Computed values

Formula & Space group & System & Method & Remark & Result & experiment \\
\hline
CoTa2 & No. 140 & (001) biaxial strain, ε = -1% & DFT (r2SCAN) & - & volume 15.1 Å³/atom & unstrained CoTa2 (I4/mcm): volume = 15.49 Å³/atom (diffraction) \\
AlNaSe2 & No. 15 & (001) biaxial strain, ε = +1.6% & PET-OMat-S+D3(BJ) (machine-learned potential) & doubtful: it relaxed to a cell whose proportions differ from the given one's by over 8% & energy relative to the unstrained cell 2.000 meV/atom; mean in-plane stress, positive in tension 0.780 GPa & - \\
Ti5Mg & No. 187 & - & r2SCAN+D3(BJ)-ATM & - & density of states within about 0.2 eV of the Fermi level 0.860 states/eV per atom & - \\
ScZnCuSe3 & No. 8 & - & hybrid DFT (HSE06) & - & calculated band gap 2.24 eV & - \\
Cu3NaSe2 & No. 164 & - & DD-r2SCANH & - & calculated smallest direct gap 2.167 eV & - \\
ZnSn3Ca2 & No. 1 & - & hybrid DFT (HSE06) & doubtful: this method may have relaxed the cell to another structure than the given one & density of states within about 0.4 eV of the Fermi level 0.341 states/eV per atom & - \\
In2Hf2N & No. 166 & external pressure of 12 GPa & HSE12 & - & density of states within about 0.2 eV of the Fermi level 0.267 states/eV per atom & - \\
Ir2AuZn3 & Cmmm & - & DFT (r2SCAN) & - & density of states within about 0.2 eV of the Fermi level 0.181 states/eV per atom & - \\
InAl2P3 & Imm2 & at 4 GPa & DFT (PBEsol) & - & calculated smallest direct gap 1.467 eV & - \\
potassium phosphide & No. 194 & - & hybrid DFT (HSE06) & - & calculated band gap 0.82 eV & - \\
RhYTe & No. 216 & (111) biaxial strain, ε = -2.4% & PBEsol on HSE06 bands + spin-orbit coupling & - & electron mobility at 300 K (mean over directions) 354.2 cm²/(V s); electron mobility at 300 K (in the strained plane, on average) 142.7 cm²/(V s); electron mobility at 300 K (normal to the strained plane) 777.4 cm²/(V s); hole mobility at 300 K (mean over directions) 1130 cm²/(V s); hole mobility at 300 K (in the strained plane, on average) 1362 cm²/(V s); hole mobility at 300 K (normal to the strained plane) 666.5 cm²/(V s) & - \\
Mo4WNb & No. 35 & - & HSE12 & - & density of states within about 0.2 eV of the Fermi level 0.379 states/eV per atom & - \\
Al2GaBSb4 & No. 160 & - & PBEsol+D3(BJ) & - & energy of formation 0.20 eV/atom & - \\
HfSnSi2O8 & No. 12 & - & DFT (LDA) & - & hole mass (harmonic mean over directions) 1.478 m_e & - \\
HgMg3Se4 & No. 221 & - & DFT (PBEsol) & - & longitudinal speed of sound in a polycrystal 4.468 km/s; transverse speed of sound in a polycrystal 2.490 km/s; elastic Debye temperature 298.7 K & - \\
PbMg4SeTe4 & I4/mmm & at 6 GPa & SCAN+rVV10 & - & volume 24.2 Å³/atom & - \\
Cs6AgAuO2 & P-6m2 & - & hybrid DFT (HSE06) & - & calculated band gap 2.37 eV & - \\
B3PSb2 & No. 156 & - & DFT (PBEsol) & - & lowest optical phonon at the zone centre (negative if imaginary) 59.81 cm⁻¹ & - \\
YZn2Si2 & No. 123 & - & PET-MAD-S 1.6 (machine-learned potential) & - & volume 17.2 Å³/atom & - \\
ZnLiCsSe2 & No. 119 & - & DFT (PBEsol) & - & energy of formation -1.09 eV/atom & - \\
YNiHgSi2 & I-4m2 & - & optB86b-vdW & - & energy of formation -0.41 eV/atom & - \\
BeAg2GeSe4 & I-4 & - & DFT (r2SCAN) & - & mean electron mass 0.14 m_e & - \\
Cd4SnSe4Te & No. 160 & same cell size and shape as SnGe4Se4Te & r2SCAN+rVV10 & - & density of states within about 0.2 eV of the Fermi level 0.130 states/eV per atom & - \\
Mg5STe4 & No. 82 & - & DFT (r2SCAN) & - & hole mass (harmonic mean over directions) 0.641 m_e & - \\